Simulation summary

## Sn₅GeN₈ [Pm]
MS2 results
remark: doubtful: it includes the strain energy of another functional's geometry
energy of mixing from Sn3N4 and Ge3N4 in the P63/m structure: 25.35 meV/atom

## GeSn₂N₄ [I-42d]
PBEsol results
remark: doubtful
lattice constant c: 6.765 Å

## IrCo2Pt [I-4m2], (100) surface, 5.5 Å film
SevenNet-l3i5 (machine-learned potential) results
surface energy: 2.61 J/m2

## zinc-blende CdTe [F-43m]
PBEsol0 results
theoretical band gap: 1.95 eV
measured: band gap 1.5 eV (bulk)

## zinc-blende aluminum antimonide(110) slab, d_slab = 13.2 Å
HSE06@PBE results
theoretical smallest direct gap: 1.861 eV
measured: bulk AlSb (F-43m): smallest direct gap 2.22 eV (300 K)

## MnCu(11-20) slab [R-3m], d_slab = 9.0 Å
PBE results
remark: not the ground state
surface energy: 1.57 J/m2

## Au2PbP2 [Cmcm]
PBEsol results
lattice constant a: 3.240 Å
lattice constant b: 11.38 Å
lattice constant c: 11.20 Å
density: 10.67 g/cm³
mean distance to the nearest neighbour: 2.388 Å
mean distance from Pb to its 9 nearest neighbours: 3.202 Å
measured: a = 3.236, b = 11.371, c = 11.218 Å (diffraction, on the paper's own axes)

## AuAg₃(0001) slab [P6₃/mmc], d_slab = 7.2 Å
PW91 results
work function: 4.71 eV

## Ti₄NiAl₁₁ [P4mm], neutral missing Ti atom (V(Ti)) (site 3 of 4), 32-atom host supercell, chemical potentials taken from the elemental phases
r2SCAN results
remark: doubtful: it includes the strain energy of another functional's geometry
formation energy: 1.61 eV

## Mg₂SSe(11-20) slab [R3m], d_slab = 18.2 Å
LDA results
ionization potential: 6.39 eV

## MgCdZnS3 [P3m1], Se substituting for S (next to 3 Cd and 3 Zn), 1 in 12
PET-OMat-S+D3(BJ) (machine-learned potential) results
substitution energy: 0.42 eV

## In₂GaAl₃P₂N₄ [P1]
PBEsol results
remark: doubtful: it includes the strain energy of another functional's geometry
formation energy: -0.55 eV/atom

## CrB-type ZrNi(010) slab, d_slab = 20.0 Å
LDA results
work function: 3.86 eV

## In₂NbVO₆ [R-3]
PBEsol results
remark: doubtful: the cell and its end members may not have kept one structure
energy of mixing from InVO3 and InNbO3 in the R3c structure: 78.32 meV/atom

## MgLa2TiO6 [P21/c], (010) surface, 11.1 Å film
PBE results
electron affinity: 2.75 eV

## GeAsSe, free-standing 2D crystal
r2SCAN+rVV10 results
electron affinity: 3.71 eV

## ZrTiNbN₃(010) slab [Imm2], d_slab = 4.4 Å
PBEsol results
work function: 2.77 eV

## Co6MoSi6 [P6/mmm], (10-11) surface, 7.3 Å film
r2SCAN results
remark: doubtful: it includes the strain energy of another functional's geometry
surface energy: 2.26 J/m2

## PdNiGeSi [Pmc21], (010) surface, 12.1 Å film
PBEsol results
work function: 4.37 eV

## Co₂CuAu₃In₆ [P2/m]
PBE results
formation energy: -0.02 eV/atom

## W3NbS7Se [P3m1]
r2SCAN results
density of states within about 0.4 eV of the Fermi level: 0.200 states/eV per atom

## CrI2 [Cmc21], sheet, 1 layer
PBE+D3(BJ) results
magnetic moment: 1.33 μB/atom

## HfZr₃O₈ [Pmm2], Sb incorporated on the Zr sublattice (Sb(Zr)) (site 1 of 2), 1 out of 6
AM05 results
net spin moment of the cell: 0.958 μB
largest spin moment on one atom: 0.136 μB

## diamond-cubic Ge [Fd-3m], (110) surface, 14.3 Å film, hydrogen-capped
r2SCAN results
electron affinity: 3.56 eV

## germanium selenide, free-standing 2D crystal
PBE results
ionization potential: 4.52 eV

## titanium orthosilicate(100) slab [Cmmm], d_slab = 12.5 Å
LAK results
remark: doubtful: it includes the strain energy of another functional's geometry
surface energy: 0.83 J/m2

## AlB₂P₂As [P3m1]
HSE06@PBE results
theoretical smallest direct gap: 2.276 eV

## Sn₃Ge₂SiN₈ [Pm], vanadium incorporated on the Sn sublattice (site 1 of 3), 16.7% V doping
LDA results
net spin moment of the cell: 0.926 μB
largest spin moment on one atom: 0.771 μB

## ThBi2 [P4/nmm], (100) surface, 11.3 Å film
r2SCAN+SOC results
density of states within about 0.2 eV of the Fermi level: 0.540 states/eV per atom

## VTaC₂ [P4/mmm]
PET-OMat-S (machine-learned potential) results
elastic constant C44: 157.7 GPa

## GeBiSbTe₄ [R3m], free-standing 2D crystal, 1L nanosheet
optB88-vdW results
theoretical band gap: 0.94 eV
measured: bulk GeBiSbTe4 (trigonal, R-3m): band gap 0.2 eV

## Mg3Zn5O8 [Pm], N substituting for O (site 2 of 8), 1 in 16
PBE+D3(BJ) results
net spin moment of the cell: 1 μB
largest spin moment on one atom: 0.465 μB